{"formula": "trigonal SnPt2Mg2", "sg": "P3m1, #156", "xc": "PBE", "formation energy [eV per atom]": -0.72}
{"formula": "tetragonal SnZn3Cs2As4", "sg": "P42/mcm, #132", "xc": "HSE06", "calculated minimum direct band gap [eV]": 0.42}
{"formula": "monoclinic Fe4Ac3LaO12", "sg": "Pm, #6", "xc": "r2SCAN+U", "V/N [A^3/atom]": 12.6}
{"formula": "NpOsIr", "sg": "Imma", "xc": "PBE", "magnetization M [Bohr magnetons per atom]": 1.08}
{"formula": "KNd(SO4)2", "sg": "P-1", "measured": "volume 13.70 Å³/atom (diffraction)", "xc": "r2SCAN+rVV10", "V/N [A^3/atom]": 12.9}
{"formula": "orthorhombic CoTbO3", "sg": "Pnma, #62", "xc": "PBE", "incompressibility [GPa]": 197}
{"formula": "monoclinic Fe2Mn2SiP", "sg": "P21/m, #11", "xc": "r2SCAN", "ρ_calc [g/cm³]": 6.50, "formation energy with respect to competing phases [meV per atom]": 64, "cohesive energy per atom [eV per atom]": 4.37, "DOS at the Fermi level [per eV per atom]": 0.39}
{"formula": "hexagonal AgMgSb", "sg": "P-62m, #189", "measured": "AgMgSb (I-4c2): volume 22.27 Å³/atom (diffraction)", "xc": "r2SCAN", "V/N [A^3/atom]": 22.5}
{"formula": "orthorhombic CuF2", "sg": "Pna21, #33", "xc": "r2SCAN+rVV10", "magnetization M [Bohr magnetons per atom]": 0.00}
{"formula": "CoPtO4", "sg": "P2/m", "xc": "r2SCAN", "magnetization M [Bohr magnetons per atom]": 0.17}
{"formula": "tetragonal Ba4AsF11", "sg": "I4, #79", "xc": "HSE06", "calculated minimum direct band gap [eV]": 6.36, "ρ_calc [g/cm³]": 4.97, "formation energy with respect to competing phases [meV per atom]": 66}
{"formula": "orthorhombic VMgRb2Cl6", "sg": "Pmma, #51", "xc": "r2SCAN", "formation energy [eV per atom]": -2.11}
{"formula": "orthorhombic YLiSF2", "sg": "Amm2, #38", "xc": "r2SCAN", "V/N [A^3/atom]": 14.0}
{"formula": "hexagonal PbF2", "sg": "P-62c, #190", "measured": "PbF2 (phase not stated): formation enthalpy -664 kJ/mol, or -2.294 eV/atom (298 K)", "xc": "PBE", "formation energy [eV per atom]": -2.33}
{"formula": "rhombohedral InFeO3", "sg": "R3m, #160", "case": "transition: Néel", "xc": "r2SCAN+U fit to orders", "paramagnetic Curie temperature θp by total-energy mapping of magnetic orders [K]": -1154}
{"formula": "monoclinic UMgSr2O6", "sg": "C2/m, #12", "xc": "r2SCAN", "magnetization M [Bohr magnetons per atom]": 0.00}
{"formula": "orthorhombic ZrPbS3", "sg": "Pnma, #62", "xc": "r2SCAN", "ρ_calc [g/cm³]": 5.32, "formation energy with respect to competing phases [meV per atom]": -17, "cohesive energy per atom [eV per atom]": 4.83}
{"formula": "hexagonal Bi2AuTm6", "sg": "P-62m, #189", "xc": "r2SCAN", "formation energy [eV per atom]": -0.70}
{"formula": "MgPtIn2", "sg": "Cmcm", "xc": "r2SCAN", "V/N [A^3/atom]": 20.7}
{"formula": "BaSrCl4", "sg": "Pmc21", "xc": "r2SCAN+rVV10", "V/N [A^3/atom]": 27.2}
{"formula": "NaBeN", "sg": "P63/mmc", "xc": "r2SCAN+rVV10", "calculated energy gap [eV]": 1.64}
{"formula": "cubic MnNiRb2Br6", "sg": "Fm-3m, #225", "xc": "r2SCAN+U+rVV10", "magnetization M [Bohr magnetons per atom]": 0.30}
{"formula": "cubic MnF2", "sg": "Fm-3m, #225", "measured": "MnF2 (P42/mnm): volume 13.11 Å³/atom (diffraction)", "xc": "PBE", "V/N [A^3/atom]": 11.9}
{"formula": "La2Co2O3Se2", "sg": "I4/mmm", "measured": "volume 16.73 Å³/atom (10 K, diffraction)", "xc": "r2SCAN", "V/N [A^3/atom]": 16.9}